With DFT-PBE, we obtain for GeSi9 in R3m a hole mass (harmonic mean over directions) of 0.208 m_e.

With PBE+U, we obtain for monoclinic Co2RuLi3O6 in C2/m a net magnetic moment of 0.00 μB per atom.

Calculations on Pb4SSe3 in I4/mmm (+2.25% uniaxial strain along [001]) with PET-OMAD-S (machine-learned potential) yield an energy relative to the unstrained cell of 4.862 meV/atom and a uniaxial stress, positive in tension of 2.387 GPa.

Calculations on Sr2TiNbO6 in P4/mmm (+1.5% shear strain between [110] and [001]) with CHGNet 0.3.0 (machine-learned potential) yield an energy relative to the unstrained cell of 0.423 meV/atom and a shear stress of 0.718 GPa.

Calculations on rhombohedral ordered Mg0.2Zn0.8S in R3m (+3% biaxial strain parallel to (0001)) with PET-OMat-S (machine-learned potential) yield an energy relative to the unstrained cell of 14.79 meV/atom and a mean in-plane stress, positive in tension of 3.626 GPa.

Calculations on orthorhombic VCu3Se2S2 in Cmm2 (+2.4% (010) biaxial strain, out-of-plane dimension fixed) with DFT-PBE (remark: doubtful) yield a mean electron effective mass of 1.70 electron masses.

With DFT-PBE, we obtain for cubic NbAu3Se4 in P-43m (remark: doubtful) a static dielectric constant of 9.1.

With DFT-PBE, we obtain for Na2FBr in R-3m (on the lattice of Na2FCl) a calculated band gap of 3.20 eV.

With r2SCAN0, we obtain for tetragonal AlScLa2O6 in P4/mmm a calculated smallest direct gap of 5.472 eV.

Calculations on tetragonal Tl2Sc3La3C2 in P-4m2 (+1.5% biaxial strain parallel to (001)) with DFT-PBEsol yield a strain normal to the (001) plane of -0.801 %.

Calculations on orthorhombic ordered InTe0.5Se0.25S0.25 in Fmm2 with PET-OMAD-S (machine-learned potential) yield a lowest optical phonon at the zone centre (negative if imaginary) of -27.67 cm⁻¹.

With PBE+D3, we obtain for Al2NP in P3m1 (at 5 GPa) a lowest optical phonon at the zone centre (negative if imaginary) of 144.9 cm⁻¹.

With rigid-ion Morse (force field), we obtain for Ge3SiO8 in Immm a volume of 9.1 Å³ per atom.

Calculations on rock-salt NaBr (under uniaxial strain of +3% in the [001] direction) with DFT-PBE yield a lowest optical phonon at the zone centre (negative if imaginary) of 88.70 cm⁻¹, a mean electronic relative permittivity of 2.813, a long-wavelength refractive index (mean over directions) of 1.677 and a birefringence (extraordinary less ordinary index) of 0.003. In the lab, unstrained NaBr (Fm-3m) shows an electronic permittivity of 2.6 and a refractive index of 1.64 (single crystal, at 589.3 nm).

Calculations on orthorhombic NiPtCoAl in Pmmm with DFT-PBEsol yield a lattice constant a of 3.621 Å, a lattice constant b of 3.662 Å, a lattice constant c of 3.704 Å, a density of 11.48 g/cm³, a mean distance to the nearest neighbour of 2.575 Å and a shortest distance from Al to its first shell of neighbours of 2.575 Å.

Calculations on tetragonal NbTiC2 in P4/mmm with SevenNet-l3i5 (machine-learned potential) yield a volume of 10.9 Å³ per atom.

With PBE+D3(BJ), we obtain for orthorhombic GaB3N2P2 in Imm2 (+0.8% biaxial strain parallel to (010)) an energy relative to the unstrained cell of 1.672 meV/atom and a mean in-plane stress, positive in tension of 2.326 GPa.

Calculations on orthorhombic ordered Hf0.25Zr0.25Ti0.5O2 in C222 (+2% (100) biaxial strain, out-of-plane dimension fixed) with DFT-r2SCAN yield a mean distance to the nearest neighbour of 2.010 Å, a shortest distance from Zr to its first shell of neighbours of 2.062 Å and a longest distance from Zr to its first shell of neighbours of 2.183 Å.

Calculations on trigonal Al2GaB3N6 in P3m1 (at a pressure of 6 GPa) with rev-vdW-DF2 yield a volume of 8.0 Å³ per atom.

Calculations on orthorhombic NbBiSr2O6 in Amm2 with r2SCAN+rVV10 yield a hole mass (harmonic mean over directions) of 1.288 m_e.

With rev-vdW-DF2, we obtain for hexagonal FeSe in P6_3mc a volume of 16.2 Å³ per atom. Experimentally, FeSe (P4/nmm) has a volume of 19.68 Å³/atom (293 K, diffraction).

Calculations on rhombohedral InKS2 in R-3m with GW (G0W0@PBEsol) yield a calculated smallest direct gap of 3.183 eV.

With LAK, we obtain for rhombohedral Zn3Cd3MgSe7 in R3m a mean electron effective mass of 0.15 electron masses.

With DFT-PBEsol, we obtain for tetragonal CoMn in P4/mmm a net magnetic moment of 0.38 μB per atom.

Calculations on cubic NiFeCr6 in Pm-3 with DFT-r2SCAN yield a net magnetic moment of 0.48 μB per atom.

With DFT-PBE, we obtain for L10 AgAu in P4/mmm (+0.5% biaxial strain parallel to (100)) a calculated band gap of 0.00 eV.

With GFN1-xTB (tight binding), we obtain for monoclinic SnSi11 in Cm (remark: doubtful: the gap is so narrow that the bands may be inverted) a mean electron effective mass of 0.49 electron masses.

With DFT-r2SCAN, we obtain for monoclinic ordered Cd0.25Zn0.75S0.75Se0.25 in Cm a calculated smallest direct gap of 2.080 eV.

With PET-OMat-S (machine-learned potential), we obtain for orthorhombic ordered In0.5Al0.5P0.75Sb0.25 in Amm2 (remark: without LO-TO splitting) a highest zone-center phonon frequency of 385 cm⁻¹.

With DFT-r2SCAN, we obtain for Ba2LaCu2TlO7 in Pmm2 (+0.5% uniaxial strain along [001]) a volume of 15.0 Å³ per atom.

Calculations on trigonal ZnHgCdSe3 in P3m1 with Stillinger-Weber (force field) yield a bulk modulus of 57 GPa.

With DFT-r2SCAN, we obtain for tetragonal Ru2WTi in P4/mmm (same cell size and shape as TiNbRu2) a density of states within about 0.2 eV of the Fermi level of 0.843 states/eV per atom and a mean Fermi velocity of 3.387 10⁵ m/s.